Simulation summary

* tetragonal GaTa4Si(211) surface (space group P4/mcc): r²SCAN work function Φ 4.45 eV
* cubic PdSbSe(100) surface (space group P213): r²SCAN surface energy per unit area 0.48 J m⁻²
* triclinic Nb4CaO10 (space group P1): r²SCAN formation energy -2.90 eV per atom
* orthorhombic RhSrAs2 (space group Cmcm): r²SCAN frequency of the highest optical mode at q = 0 neglecting LO–TO splitting 230 1/cm, minimum optical vibrational frequency 66 1/cm, root mean square phonon frequency ω_rms 143.6 1/cm
* chalcopyrite BeSiAs2 (space group I-42d): strained cells' levels (r2SCAN, without spin-orbit coupling) deformation potential constant E_1 for electrons 2.6 eV
* orthorhombic ZrY2O5 (space group Pnma): r²SCAN total magnetic moment per atom 0.00 μ_B/atom
* ZrTi5C6 (space group C2/m): r²SCAN volume per atom 10.7 Å³/atom
* tetragonal ordered Mg0.5Zn0.5S (space group P-4m2): Boltzmann equation in the hybrid HSE06 ratio of coherences' conductivity κ_C to total lattice thermal conductivity at 300 K (Boltzmann equation, HSE06) 0.53 %, lattice thermal conductivity anisotropy ratio κ_max/κ_min at 300 K (BTE, HSE06) 1.25, lowest directional lattice thermal conductivity at 300 K from the Boltzmann transport equation with HSE06 14.92 W m⁻¹ K⁻¹, average phonon linewidth as a percentage of frequency at 300 K from a BTE calculation at the HSE06 level 0.94 %, HSE06-BTE ⟨κ_l⟩ at 300 K 17.45 W m⁻¹ K⁻¹, orientation-averaged phonon thermal conductivity at 300 K for a crystallite size of 20 nm, calculated with the HSE06 hybrid functional 4.56 W m⁻¹ K⁻¹
* rhombohedral Ho2GeBr2 (space group R-3m): HSE06+D3 (remark: 4f levels left out) calculated E_g 0.43 eV
* monoclinic AgBSe2 (space group C2): HSE06, on the structure from r2SCAN+rVV10, of the electrons alone, at long wavelengths optical birefringence from the HSE06 hybrid functional 0.169, HSE06 refractive index 2.748
* AlTa3C2 MAX phase(10-10) surface: r2SCAN+rVV10 surface energy per unit area 2.60 J m⁻²
* rhombohedral Hf4N3 (space group R-3m): isotropic Eliashberg theory in r2SCAN superconducting critical temperature T_c (isotropic Migdal–Eliashberg, r2SCAN) 2.8 K
* tetragonal SnBeCu2Se4 (space group I-4): an optimally tuned hybrid (PBE-based, with a spin-orbit correction) calculated difference between the minimum direct gap and the fundamental gap with the optimally tuned hybrid functional 0.00 eV
* orthorhombic diiron carbide (Fe2C) (space group Pnnm), (110)-oriented surface: r²SCAN surface energy per unit area 2.01 J m⁻²
* monoclinic Nd4AsTe3 (space group C2/m): r2SCAN+rVV10 G-modulus 34 GPa, modulus of elasticity in tension 87 GPa
* tetragonal Ga2GeTe (space group I-42d): AMSET without the carriers' screening of phonons (r2SCAN's bands fitted to HSE06's, with spin-orbit coupling) relative contribution of polar optical phonons to hole scattering in the pure crystal at 600 K 85 %, AMSET peak σS² along the most favorable axis divided by σS² along the least favorable axis at equal p-type doping and 600 K 1.1, peak thermoelectric power factor (PF) for holes along the most favorable axis calculated with AMSET at 600 K 34.1 μW/(cm K²), AMSET electrical conductivity at 600 K for a hole concentration of 10¹⁹ cm⁻³ 143 S/cm, hole mobility at p = 10¹⁹ cm⁻³ and 600 K (AMSET) 89 cm²/(V s)
* tetragonal ordered Mg0.5Cd0.25Zn0.25Se (space group I-42m): r2SCAN+rVV10 volume per atom 25.6 Å³/atom
* tetragonal TiCu4S4 (space group I-42m): r²SCAN bulk modulus B_0 84 GPa
* orthorhombic silver(III) oxide (Ag2O3) (space group Fdd2), temperature: 300, grain: 20, mass of: O, mass: 108.0: Boltzmann equation in r2SCAN, with O's mass set to 108 orientationally averaged lattice thermal conductivity κ_lat with boundary scattering in 20 nm grains and the mass of one element changed (r²SCAN-BTE, T = 300 K) 2.46 W m⁻¹ K⁻¹
* perovskite potassium zinc fluoride, temperature: 300, mass of: K, mass: 85.5: Boltzmann equation in r2SCAN, with K's mass set to 85.5 share of κ_lat due to interband phonon tunnelling at 300 K (r2SCAN, Boltzmann equation, mass substitution on one element) 13.75 %, four-phonon contribution to the total scattering rate of heat-carrying phonons at 300 K with one element's mass modified (BTE, r2SCAN) 21.4 %, Λ_50 at 300 K (phonon BTE, r2SCAN, mass of one element changed) 2.1 nm, BTE-calculated LTC along the a axis at 300 K using r2SCAN with one element assigned a different mass 2.74 W m⁻¹ K⁻¹, κ_L along b at 300 K (r2SCAN, phonon BTE, modified mass for one element) 2.74 W m⁻¹ K⁻¹, lattice thermal conductivity along the c axis at 300 K (BTE, r2SCAN, one element's mass modified) 2.74 W m⁻¹ K⁻¹
* triclinic ZnCu2SiTeS3 (space group P1): r²SCAN (remark: without LO-TO splitting) ω_max(Γ) 474 1/cm
* monoclinic Sn2BaLi3 (space group C2/m): r²SCAN ρ 4.38 g/cm3, ΔE vs. competing phases 45 meV/atom, cohesive energy 2.74 eV per atom, total DOS at the Fermi energy 0.29 per eV per atom
* NaTl-type InLi: r²SCAN volume per atom 19.9 Å³/atom; vs experiment: volume = 19.53 Å³/atom (diffraction)
* monoclinic indium niobate (InNbO4) (space group P2/c), bands: hse06, direction: fastest, kelvin: 300, field: 300, length: 50, height: 0.6: ensemble Monte Carlo (on r2SCAN's valleys corrected by HSE06, with an input set by hand) (remark: with an input chosen by hand, with couplings borrowed from higher states) electron mobility parallel to the electric field (Monte Carlo) 37 cm²/(V s)